Calculations on F7 Hf1 Mn1 Na1 [Cmcm] with PBE+U yield an E_f of -3.58 eV per atom. Calculations on CoNi2 [P-3m1] (+2.25% shear strain between [1-100] and [0001]) with MEAM (force field) yield an E_strained − E_unstrained of 1.377 meV per atom and a τ_shear of 1.774 GPa. Calculations on Sc3InN4 [C2/m] (C2/m order with 46% unlike pairs) with PBE yield a volumetric mass density of 5.320 g/cc, a nearest-neighbor distance averaged over all atoms of 2.256 Å, a unit-cell parameter a of 11.21 Å, a cell parameter along the b axis of 6.447 Å, a lattice constant c of 5.604 Å and a conventional unit cell angle β of 109.5 degrees. With MACE-MPA-0 (machine-learned potential), we obtain for γ-GeTe [Pnma] (remark: doubtful: it includes the strain energy of another functional's geometry) an energy difference ΔE vs. the rock salt (B1) structure of 2.91 meV per atom. Calculations on Li1 Na1 Nb1 O6 Ta1 [C2] with optB88-vdW yield an E_f of -2.88 eV per atom. Calculations on tetrataenite (NiFe) (+1.5% uniaxial strain along [001], other dimensions held) with PBEsol yield a net spin moment of 1.64 Bohr magnetons per atom. As measured, unstrained Fe0.5Ni0.5 (alloy, Fm-3m) has a saturation moment per atom of 1.69 μB (experimental value quoted from Swartzendruber et al.). With PBEsol, we obtain for Ce1 Ru2 Si2 [I4/mmm] a V/N of 16.6 Å3/atom. In experiments on it, the volume is 17.15 Å³/atom (diffraction). With PET-OMat-S (machine-learned potential), we obtain for Mg3 O4 Zn1 [Cmmm] (-1.6% uniaxial strain along [010]) a V/N of 9.7 Å3/atom. With rev-vdW-DF2, we obtain for Sn3Si3C4Ge2 [P3m1] a V/N of 16.8 Å3/atom. Calculations on M'-LuTaO₄ [P2/c] (+2% uniaxial strain along [010]) with HSE06@PBE yield a computed band gap of 6.09 eV. Calculations on C3 Nb1 Ta1 V1 [C2/m] (C2/m order with 67% unlike pairs) with PET-OMat-S (machine-learned potential) yield an E_f of -0.52 eV per atom. With PBEsol, we obtain for wurtzite CdO (-1% biaxial strain in the (11-20) plane) a unit-cell parameter a of 3.624 Å, a lattice constant c of 5.630 Å, a volumetric mass density of 6.582 g/cc, a nearest-neighbor distance averaged over all atoms of 2.187 Å, a distance from cadmium to the closest atom in its first coordination shell of 2.187 Å and a maximum first-shell bond length around cadmium of 2.216 Å. In experiments on unstrained CdO (rock-salt, Fm-3m), the density is 8.15 g/cm³. With PBE, we obtain for Cr1 Mn1 Os1 Zr1 [I4̄m2] a volumetric mass density of 10.95 g/cc, a nearest-neighbor distance averaged over all atoms of 2.675 Å, a unit-cell parameter a of 4.378 Å, a lattice constant c of 6.147 Å and an average Cr-site bond length (8 nearest neighbors) of 2.675 Å. Calculations on Ge1 Sn5 [Cm] (+1.2% biaxial strain in the (010) plane) with PBE yield a V/N of 35.5 Å3/atom. With r2SCAN, we obtain for Al1 O4 P1 [I4̄] an effective mass of electrons of 0.56 mₑ. Calculations on cristobalite-type BAsO₄ (+1.5% biaxial strain in the (001) plane) with PBEsol yield an E_strained − E_unstrained of 0.892 meV per atom and an avg. in-plane stress (+ = tension) of 0.974 GPa. With PBEsol, we obtain for O5 V2 [Pbam] a V/N of 13.9 Å3/atom. In experiments on O5 V2 (Pmmn), the volume is 12.91 Å³/atom (diffraction). Calculations on ZrPtS4 [P3m1] with LDA (VWN) (remark: doubtful: the gap is so narrow that the bands may be inverted) yield an effective mass of electrons of 0.56 mₑ. Calculations on Ca1 Hf2 O6 Pb1 [P4/mmm] with r2SCAN (remark: without LO-TO splitting) yield a highest-frequency Γ mode without LO–TO splitting of 854 1/cm. With PBE, we obtain for Ge1 Pd1 Ru1 [P4/nmm] (remark: doubtful: it includes the strain energy of another functional's geometry) an E_f of -0.04 eV per atom. Calculations on SrO2 [I4/mmm] with vdW-DF-cx yield a directional harmonic mean hole mass ⟨1/mh*⟩⁻¹ of 2.451 mₑ. With PBE, we obtain for TaNb2C3 [P-3m1] (+1.2% uniaxial strain along [0001]) an average lateral strain of -0.303 %. With HSEsol, we obtain for In2Ga4ScAlSe12 [P1] a computed band gap of 1.27 eV. With GFN1-xTB (tight binding), we obtain for Co2 Ni1 Si6 [I4/mmm] a V/N of 14.0 Å3/atom. With PBE, we obtain for 4H-ZnS a V/N of 20.3 Å3/atom. In experiments on it, the volume is 19.81 Å³/atom (4-layer polytype, diffraction). With PBE, we obtain for C2 Ti1 V1 [Pmmm] a V/N of 10.0 Å3/atom. With AM05, we obtain for a two-dimensional crystal of Nb1 S1 Se1 (-3% biaxial strain in its plane) (remark: doubtful) a work function Φ of 5.53 eV. With r2SCAN, we obtain for 3C-SiC (remark: doubtful: it includes the strain energy of another functional's geometry) an energy relative to the R3m phase of -522.3 meV per atom. With vdW-DF-C09, we obtain for Al2 Ga3 Sb5 [Imm2] (remark: doubtful: it includes the strain energy of another functional's geometry) an E_f of -0.12 eV per atom. Calculations on MoSn2S3Se3 [P3m1] with LDA (remark: doubtful) yield a DOS near EF (about ±0.2 eV) of 0.236 states/eV per atom. Calculations on a two-dimensional crystal of Ge2 Sc2 Se5 (+2% biaxial strain in its plane) with LDA yield an electron affinity χ of 5.31 eV. Calculations on α-quartz SiO₂ [P3₂21] (+1% biaxial strain in the (0001) plane) with PBEsol yield an E_strained − E_unstrained of 0.240 meV per atom and an avg. in-plane stress (+ = tension) of 0.721 GPa.